Simulation summary

Task: estimate the GAM result for CaTeO$_{4}$ (space group P2/c).
Answer: average electron effective mass 0.52 m_e

Task: estimate the SCAN result for BaLaAuGa (space group F-43m).
Answer: DOS within ~0.2 eV of E$_{F}$ 0.701 states/eV per atom and mean magnitude of the group velocity on the Fermi surface 5.097 10⁵ m/s

Task: estimate the r2SCAN+SOC result for LaZnSn2Si (space group I4mm).
Answer: ΔH$_{f}$ -0.27 eV/atom

Task: estimate the PBEsol result for Mg$_{2}$Hg$_{4}$Se$_{5}$S (space group Cm) ((100) plane strained biaxially by -0.75%) (remark: without LO-TO splitting).
Answer: highest-frequency Γ mode without LO–TO splitting 341 1/cm

Task: estimate the optB88-vdW result for Hf4SnPbAs6 (space group I-42m) (+1.6% biaxial strain in the (100) plane).
Answer: theoretical band gap 0.00 eV

Q: What does SevenNet-0 (machine-learned potential) give for In$_{3}$SeS (space group P2/m)?
A: The wavenumber of the lowest-lying optical phonon at the Brillouin zone centre (negative if imaginary) is 15.36 1/cm.

Q: What does AM05 give for hexagonal-diamond Ge (space group P63/mmc) (-1.2% biaxial strain in the (11-20) plane)?
A: The atomic volume is 22.8 Å^3/atom.
In experiments on unstrained Ge (Fd-3m), the volume is 22.64 Å³/atom (298 K, diffraction).

Q: What does PBEsol give for Sr2OIBr (space group Ima2)?
A: The bulk modulus K is 28 GPa.

Task: estimate the HSE06 result for K$_{4}$PdPtH$_{4}$ (space group Cmmm).
Answer: theoretical minimum direct band gap 1.751 eV

Task: estimate the SevenNet-l3i5 (machine-learned potential) result for Y4ZrCu (space group P4/mmm).
Answer: ΔH$_{f}$ -0.06 eV/atom

Task: estimate the PBEsol result for SrInAs (space group P3m1).
Answer: bulk modulus K 39 GPa

Q: What does r²SCAN give for LiThNSe (space group R-3m)?
A: The average electron effective mass is 0.58 m_e.

Task: estimate the vdW-DF-C09 result for Cu2PtNi (space group Pmmm).
Answer: mean magnitude of the group velocity on the Fermi surface 2.488 10⁵ m/s

Q: What does PBEsol give for Na2Li2PtO4 (space group C2/m)?
A: The theoretical minimum direct band gap is 1.762 eV.

Q: What does SevenNet-l3i5 (machine-learned potential) give for Hf$_{2}$RuZn (space group Fm-3m)?
A: The polycrystalline shear modulus in the Voigt-Reuss-Hill approximation is 17.01 GPa, the Young's modulus (Voigt–Reuss–Hill average) is 49.07 GPa, the elastic stiffness c11 is 153.9 GPa, the elastic stiffness c12 is 135.8 GPa, the elastic stiffness c44 is 25.97 GPa and the Hill-averaged Poisson ratio is 0.442.

Task: estimate the MACE-MPA-0 (machine-learned potential) result for BaCa2LaAu (space group P4/mmm).
Answer: elastic stiffness c44 8.50 GPa, Hill-averaged Poisson ratio 0.299, isotropic aggregate V$_{P}$ 2.882 km/s, isotropic aggregate V$_{S}$ 1.542 km/s and Debye characteristic temperature from elastic data 148.4 K